DFT results

When SrZnOSe (space group P6$_{3}$mc) is calculated with HSE06 hybrid DFT, the atomic volume is 20.8 A^3/atom.

When Ta2OsB2 (space group P4/mnc) is calculated with r2SCAN meta-GGA, the atomic volume is 11.8 A^3/atom.

When the magnesium niobium oxide MgNb$_{4}$O$_{10}$ (space group P1) is calculated with r2SCAN meta-GGA, the atomic volume is 11.8 A^3/atom.

We ran r2SCAN+rVV10 on Cu2ZnSiS4 (space group Pc) and found that its atomic volume is 17.7 A^3/atom. Experimentally, Cu2ZnSiS4 (Pmn21) has a volume of 18.26 Å³/atom (296 K, diffraction).